Computed values

rock-salt ScSb (Fm-3m)
functional: r²SCAN+rVV10
energy of formation: -1.13 eV per atom
experiment: formation enthalpy -224 kJ/mol (298 K, direct synthesis calorimetry)

La3ThPa2N6 (C2/m)
functional: r2SCAN meta-GGA
electrons per atom (filled shells, Th 5f): 0.6
band centre from the Fermi level (filled shells, Th 5f): -2.79 eV
electrons per atom (filled shells, Pa 6d): 1.9
band centre from the Fermi level (filled shells, Pa 6d): -3.77 eV
electrons per atom (filled shells, Pa 5f): 1.5
band centre from the Fermi level (filled shells, Pa 5f): -2.35 eV